When monoclinic intermetallic Pt7Ni3 in C2/m (spins ferromagnetic) is calculated with r²SCAN, the volume is 14 Å^3/atom.
When 2H-strontium nickelate is calculated with r2SCAN+rVV10, the volume is 12 Å^3/atom.
We ran r2SCAN+D3(BJ) on trigonal AlPbTe3 (aluminum lead telluride) in P-31m and found that its volume is 31 Å^3/atom.
We ran GGA-PBEsol on manganese aluminum boride MAB phase (spins up-up-down) and found that its volume is 9 Å^3/atom. Experiment gives Mn2AlB2 (Cmmm) a volume of 9.35 Å³/atom (diffraction).
When orthorhombic intermetallic Co2NiCuAl4 in Amm2 is calculated with HSE, the volume is 12 Å^3/atom.
We ran HSE on tetragonal calcium silicon nitride in I-42d and found that its volume is 12 Å^3/atom. When CaSiN2 (Pbca) is measured, the volume is 12.11 Å³/atom (150 K, diffraction).
We ran SevenNet-l3i5+D3(BJ) (machine-learned potential) on tetragonal magnesium titanate in P4mm and found that its volume is 12 Å^3/atom. In experiments on MgTiO3 (R-3), the volume is 10.26 Å³/atom (diffraction).
When rhombohedral AgNCO in R3m is calculated with GGA-PBEsol, the volume is 15 Å^3/atom.
When orthorhombic Mo3NbCN2 in Imm2 is calculated with GGA-PBEsol, the volume is 11 Å^3/atom.
When monoclinic NbTe2 in C2/m (+3% biaxial strain in the (010) plane) is calculated with MACE-MPA-0 (machine-learned potential), the volume is 29 Å^3/atom. When unstrained NbTe2 (C2/m) is measured, the volume is 26.20 Å³/atom (diffraction).
When rhombohedral bismuth ferrite in R3c is calculated with GGA-PBEsol, the volume is 12 Å^3/atom. Measurements on it find a volume of 12.46 Å³/atom (298 K, diffraction).
We ran MS2 on trigonal HfTaVN3 (hafnium tantalum vanadium nitride) in P3m1 and found that its volume is 10 Å^3/atom.
We ran GGA-PBEsol on monoclinic Cs2Cu2HfSe4 (cesium copper hafnium selenide) in P2 (C222 order with 50% unlike pairs) (remark: doubtful: it relaxed to a cell whose proportions differ from the given one's by over 8%) and found that its volume is 27 Å^3/atom.
We ran rVV10 on triclinic C11H13ClN2O in P-1 and found that its volume is 9 Å^3/atom. Experimentally, C11H13ClN2O (P-1) has a volume of 9.93 Å³/atom (296 K, diffraction).
We ran CHGNet 0.3.0 (machine-learned potential) on CoPtNi3Al5 in I4mm (-1.5% biaxial strain in the (001) plane) and found that its volume is 12 Å^3/atom.
When triclinic C34H42N6NiS4 in P-1 is calculated with vdW-DF3-opt1, the volume is 10 Å^3/atom. As measured, it has a volume of 10.96 Å³/atom (296 K, diffraction).
When IrSn in P21/c is calculated with PET-OMat-S (machine-learned potential), the volume is 18 Å^3/atom. When IrSn (P63/mmc) is measured, the volume is 19.05 Å³/atom (diffraction).
We ran r2SCAN+D3(BJ) on orthorhombic TaNb2MoS8 (tantalum niobium molybdenum sulfide) in Pmm2 and found that its volume is 19 Å^3/atom.
When Mo2Re2S7Se in P3m1 is calculated with rev-vdW-DF2, the volume is 18 Å^3/atom.
We ran HSE on orthorhombic Li6TaBiO8 (lithium tantalum bismuth oxide) in Fmm2 (-2% uniaxial strain along [010]) and found that its volume is 10 Å^3/atom.
When tetragonal intermetallic Ir5Sn2 in P4/mmm is calculated with HISS (remark: doubtful: it relaxed to a cell whose proportions differ from the given one's by over 8%), the volume is 17 Å^3/atom.
When AuZn5 in Cmmm is calculated with r²SCAN, the volume is 15 Å^3/atom.
When tetragonal Rb2O8IBr in I-4m2 (at 5 GPa) is calculated with SG4, the volume is 17 Å^3/atom.
We ran GGA-PBEsol on orthorhombic intermetallic Fe2Mn in Immm (remark: not the ground state; doubtful) and found that its volume is 10 Å^3/atom.
When ScNiGa5 in P4/mmm is calculated with SevenNet-0 (machine-learned potential), the volume is 17 Å^3/atom.
We ran PET-MAD-S 1.6 (machine-learned potential) on tetragonal intermetallic Ti3Mo5 in P4/mmm and found that its volume is 16 Å^3/atom.
When orthorhombic Zr3Ge4 (zirconium germanide) in Cmcm (+1% biaxial strain in the (100) plane) is calculated with GGA-PBEsol, the volume is 18 Å^3/atom.
When triclinic C8H6N2O2Te4 in P-1 (-1% biaxial strain in the (010) plane) is calculated with r2SCAN+D3(BJ), the volume is 14 Å^3/atom.
We ran MACE-MPA-0 (machine-learned potential) on rhombohedral intermetallic AgCu2Bi4 in R-3m (at 1.5 GPa) and found that its volume is 24 Å^3/atom.
We ran PET-OMAD-S (machine-learned potential) on monoclinic TlCuTiS3 (thallium copper titanium sulfide) in P21/m and found that its volume is 20 Å^3/atom.
When monoclinic intermetallic Sr3Al2In4 in C2/m is calculated with r²SCAN, the volume is 29 Å^3/atom.
We ran GGA-PBEsol on infinite-layer SrCuO2 (+0.75% uniaxial strain along [001]) and found that its volume is 13 Å^3/atom.